Calculated properties

| Formula | Symmetry | Case | Theory | Remark | Result | experiment |
|---|---|---|---|---|---|---|
| cubic SrSnO3 | Pm-3m | - | r2SCAN+SOC | doubtful | hole effective mass mh* harmonically averaged over directions 1.017 m0 | - |
| rock-salt CaS | - | +1.2% (111) biaxial strain | DFT-PBE | without LO-TO splitting | ω_max(Γ) 208 1/cm | unstrained CaS (Fm-3m): highest zone-centre phonon = 229 cm⁻¹ (single crystal, infrared reflection) |
| Ru₄GeP | P4mm, No. 99 | - | DFT-PBEsol | - | V/N 13.9 Å3/atom | - |
| AlTaN₂O | Fmmm, No. 69 | - | MACE-MPA-0 (machine-learned potential) | without LO-TO splitting | ω_max(Γ) 945 1/cm | - |
| HBr | I4mm, No. 107 | - | rev-vdW-DF2 | - | E − E(Cmc21) 40.99 meV per atom | - |
| Al-W-Co compound AlWCo₄ | F-43m, No. 216 | - | MACE-MPA-0 (machine-learned potential) | without LO-TO splitting | ω_max(Γ) 334 1/cm | - |
| Zr-Ru-Bi compound ZrRuBi | P-62m, No. 189 | - | PET-OMat-S (machine-learned potential) | - | ΔHf -0.09 eV/atom | - |
| Sn3C2Ge | P63mc | - | DFT-r2SCAN | - | DOS within ~0.4 eV of EF 0.192 states/eV per atom | - |
| Na2Sr2CS | P-6 | +3% uniaxial strain along [0001], other dimensions held | SevenNet-l3i5+D3(BJ) (machine-learned potential) | - | ΔE vs. the undeformed cell 3.997 meV per atom; uniaxial stress (+ tensile, − compressive) 1.953 GPa | - |
| titanium tantalum niobium oxide (TiTa₂NbO₈) | Cmmm, No. 65 | - | PET-OMat-S (machine-learned potential) | - | lowest zone-centre optic mode frequency (negative when imaginary) 100.5 1/cm | - |
| lutetium cobalt ruthenium boride (Lu₂CoRu₅B₄) | Cmmm, No. 65 | +1% (010) biaxial strain | AM05 | - | DOS within ~0.4 eV of EF 0.667 states/eV per atom; ΔE vs. the undeformed cell 3.347 meV per atom; average of the two in-plane principal stresses (tension taken as positive) 3.764 GPa | - |
| GaBNAs | P3m1 | - | DFT (LDA) | - | DOS within ~0.2 eV of EF 0.201 states/eV per atom | - |
| In₅AlP₂As₄ | Pm, No. 6 | -2.4% (001) biaxial strain | PET-MAD-S 1.6 (machine-learned potential) | - | V/N 25.6 Å3/atom | - |
| Ga | Cmce, No. 64 | uniaxially strained by -0.8% along [010] | DFT-PBEsol | without LO-TO splitting | ω_max(Γ) 240 1/cm | unstrained Ga (Cmce): highest zone-centre phonon = 246 cm⁻¹ (Raman scattering) |
| scandium indium oxide (ScInO₃) | R3c, No. 161 | - | DFT-PBEsol | without LO-TO splitting | ω_max(Γ) 624 1/cm | - |
| ordered Al₀.₇₅Ga₀.₂₅N | Pm, No. 6 | - | rev-vdW-DF2 | - | ΔHf -1.36 eV/atom | - |
| gold nickel selenide (AuNiSe₂) | Amm2, No. 38 | - | DFT-PBEsol | doubtful | ΔHf 0.09 eV/atom | - |
| potassium manganese fluoride (KMnF₃) | P4/mmm, No. 123 | lattice parameters set to KFeF₃ values | LDA (VWN) | - | net magnetization 0.00 μB per atom | - |
| ZnGeN₂ | R3m, No. 160 | uniaxially strained by -2% along [0001] | DFT-PBEsol | - | ΔE vs. the undeformed cell 4.245 meV per atom; uniaxial stress (+ tensile, − compressive) -5.756 GPa | - |
| Fe-Co-Pt compound Fe₃Co₁₀Pt | P3m1, No. 156 | +1% (0001) biaxial strain | DFT-PBEsol | - | a-axis lattice constant 2.534 Å; lattice parameter c 28.16 Å; ρ 10.10 g/cc; average nearest-neighbour interatomic distance 2.447 Å; minimum first-shell distance around Co 2.409 Å; largest Co–ligand distance in the first coordination shell 2.660 Å | - |
| hafnium carbide (HfC) | P6₃mc, No. 186 | - | DFT-PBE | - | hole effective mass mh* harmonically averaged over directions 0.944 m0 | - |
| Ru₃CN₂ | Amm2, No. 38 | - | DFT-PBEsol | - | V/N 10.3 Å3/atom | - |
| antifluorite Mg2Sn | Fm-3m | - | DFT-r2SCAN | - | V/N 25.6 Å3/atom | volume = 25.73 Å³/atom (diffraction) |
| ZrNbSe2Te2 | P2/m | - | DFT-PBE | - | DOS within ~0.2 eV of EF 0.572 states/eV per atom | - |